Computed values

MgMn2O4 (Cmcm) | r²SCAN | V/N: 9.6 Å^3/atom [lab value: MgMn2O4 (I41/amd): volume 10.88 Å³/atom (diffraction)]
AgRuCa<sub>2</sub>O<sub>6</sub> (R3, #146) | GGA-PBEsol | V/N: 12.5 Å^3/atom
SrBa<sub>2</sub>I<sub>6</sub> (P-62m, #189), uniaxial strain ε = -0.8% along [11-20] | r²SCAN | V/N: 40.9 Å^3/atom
SnHfSe<sub>2</sub>Te<sub>2</sub> (Pm, #6) | rev-vdW-DF2 | V/N: 29.3 Å^3/atom
MgHg2WN4 (I-42m) | WC | V/N: 14.9 Å^3/atom
Ni<sub>4</sub>Ru<sub>3</sub>FeNb<sub>4</sub>Mg<sub>4</sub> (P-43m, #215) | GGA-PBEsol | V/N: 14.2 Å^3/atom
Hf<sub>3</sub>Y<sub>4</sub>Si<sub>3</sub>O<sub>18</sub> (Cm, #8) | GGA-PBEsol | V/N: 11.9 Å^3/atom
RbCNS (Pbcm, #57) | GGA-PBEsol | V/N: 22.8 Å^3/atom
Hf<sub>6</sub>SiAs<sub>2</sub> (P3, #143) | GGA-PBEsol | V/N: 18.6 Å^3/atom
CuAgF<sub>6</sub> (P312, #149) | vdW-DF2 | V/N: 13.0 Å^3/atom
C<sub>12</sub>H<sub>12</sub>Br<sub>4</sub>CuN<sub>2</sub> (P-1, #2) | HSE06+D3(BJ) | V/N: 12.1 Å^3/atom [lab value: volume 12.62 Å³/atom (120 K, diffraction)]
full-Heusler Co<sub>2</sub>MnGe, -3% (001) biaxial strain | GGA-PBEsol | V/N: 11.0 Å^3/atom
Al<sub>6</sub>AgNiRu<sub>2</sub> (Amm2, #38) | GGA-PBEsol | V/N: 13.8 Å^3/atom
SrAgBi (P-6m2) | r²SCAN | V/N: 31.1 Å^3/atom [lab value: SrAgBi (P63/mmc): volume 29.10 Å³/atom (diffraction)]
CrRuSb<sub>2</sub> (Pmc2<sub>1</sub>, #26) | GGA-PBEsol | V/N: 18.4 Å^3/atom
InSc<sub>2</sub>Y<sub>2</sub>N<sub>5</sub> (Immm, #71) | r²SCAN | V/N: 13.0 Å^3/atom
GeSe<sub>3</sub> (P2<sub>1</sub>/m, #11), +1.6% (001) biaxial strain | rev-vdW-DF2 | V/N: 25.2 Å^3/atom
Co2PtNiN (P4/mmm), at 10 GPa | GGA-PBEsol | V/N: 10.2 Å^3/atom
Os<sub>3</sub>YB<sub>2</sub> (P6/mmm, #191) | GGA-PBEsol | V/N: 13.1 Å^3/atom
B<sub>3</sub>Al<sub>4</sub>As<sub>6</sub>Sb (Imm2, #44) | HSE | V/N: 19.3 Å^3/atom
In<sub>2</sub>Co (Fddd, #70), 7.5 GPa | GGA-PBEsol | V/N: 16.6 Å^3/atom [lab value: In2Co (Fddd) at ambient pressure: volume 18.46 Å³/atom (diffraction)]
Al<sub>2</sub>TlMg<sub>2</sub> (P2/m, #10) | PET-MAD-S 1.6 (machine-learned potential) | V/N: 20.8 Å^3/atom
C<sub>12</sub>H<sub>12</sub>N<sub>2</sub>S<sub>2</sub> (P-1, #2), 3 GPa | SevenNet-l3i5+D3(BJ) (machine-learned potential) | V/N: 8.6 Å^3/atom
C<sub>18</sub>H<sub>12</sub>N<sub>2</sub>S<sub>2</sub> (P-1, #2) | HSE06+D3(BJ) | V/N: 10.5 Å^3/atom